Task: estimate the LDA result for the (110) facet of anatase titanium dioxide (5.3 Å thin film).
Answer: surface energy per unit area 1.31 J/m²
Experimentally, TiO2 (anatase, I41/amd) has a mean surface energy of 0.7 J/m².

Task: estimate the PBE+D3(BJ) result for a freestanding sheet of yttrium oxyiodide (YOI) [P4/nmm] (1L nanosheet).
Answer: electron affinity χ 2.71 eV

Task: estimate the PBEsol result for the (10-10) facet of InAl$_{2}$ [P-3m1] (8.0 Å thin film).
Answer: surface energy per unit area 0.69 J/m²

Q: What does Stillinger-Weber (force field) give for ordered CdSe$_{0.375}$S$_{0.125}$Te$_{0.5}$ [P3m1]?
A: The volume is 30.3 Å3/atom.

Q: What does PET-OMat-S+D3(BJ) (machine-learned potential) give for the (110) facet of 3C-gallium phosphide (11.7 Å thin film)?
A: The surface energy per unit area is 1.03 J/m².
Experimentally, it has a surface energy of 1.9 J/m² (zinc-blende, (110) face).

Q: What does r²SCAN give for ordered YIn$_{0.5}$Al$_{0.5}$O$_{3}$ [R3]?
A: The formation enthalpy is -3.21 eV/atom.

Task: estimate the LDA result for the (11-20) facet of ordered InP$_{0.5}$As$_{0.5}$ [R3m] (6.4 Å thin film).
Answer: electron affinity χ 4.63 eV

Q: What does MACE-MPA-0+D3(BJ) (machine-learned potential) give for ZnSiO3 [C2/m]?
A: The volume is 10.3 Å3/atom.
Experiment gives ZnSiO3 (C2/c) a volume of 11.05 Å³/atom (diffraction).

Q: What does HSEsol give for a freestanding sheet of BiSbTe$_{3}$?
A: The electron affinity χ is 4.30 eV.

Task: estimate the PBE result for TaW$_{2}$N$_{3}$ [P31c].
Answer: density of electronic states g(E) within roughly 0.4 eV on either side of the Fermi level 0.453 states/eV per atom

Q: What does RPBE give for CuO [P42/mmc]?
A: The density of electronic states g(E) within roughly 0.2 eV on either side of the Fermi level is 0.567 states/eV per atom and the mean Fermi velocity ⟨v$_{F}$⟩ is 2.904 10⁵ m/s.

Task: estimate the WC result for neutral P on the In site in ordered In$_{0.5}$Ga$_{0.5}$P [Pmn2$_{1}$] ((001) biaxial strain ε = -2.25%, 32-atom cell, relative to the pure elements) (remark: doubtful: it includes the strain energy of another functional's geometry).
Answer: formation energy 2.13 eV

Q: What does r²SCAN give for a neutral Li interstitial defect in HfSi$_{5}$N$_{8}$ [I-4] (28 atoms per supercell, pure elements as reference)?
A: The formation energy is 3.24 eV.

Task: estimate the PW91 result for the (010) facet of SnGeSi$_{4}$ [Imm2] (hydrogen-terminated film, 6.1 Å thick) (remark: doubtful: it includes the strain energy of another functional's geometry).
Answer: surface formation energy with respect to the bulk and H$_{2}$ molecules 0.075 J/m²

Task: estimate the RPBE result for a C-on-N substitution (next to 6 Sc) in YSc$_{4}$N$_{5}$ [C2/m] (1 out of 15) (remark: doubtful).
Answer: total spin moment per cell 0.002 Bohr magnetons and maximum local spin moment 0.001 Bohr magnetons

Q: What does HSE06 give for a neutral N vacancy (next to 1 Al and 3 Ga) in GaAl2N3 [P63mc] (48-atom cell)?
A: The calculated largest energy gap near the Fermi level is 2.159 eV and the calculated energy gap between occupied and unoccupied states is 0.000 eV.
As measured, GaAl2N3 (alloy, P63mc) has a band gap of 4.87 eV (film, optical transmittance and reflectance).